Computed values

alpha-platinum dioxide (P6_3mc, hexagonal)
functional: HSE06@PBE
theoretical band gap: 2.82 eV
experiment: PtO2 (P-3m1): band gap = 1.8 eV (nanostructure, quoted from Jin et al.)

Ga2AlAs3 (I-4m2, tetragonal)
functional: DFT (PBE)
theoretical band gap: 0.62 eV

Cs4MgAs2Cl12 (R-3m, rhombohedral), -0.5% biaxial strain in the (10-10) plane
functional: DFT (PBEsol)
theoretical band gap: 3.08 eV

Ca2ZrTiO6 (I4/m, tetragonal), on the lattice of Sr2ZrTiO6
functional: DFT (PBEsol)
theoretical band gap: 2.82 eV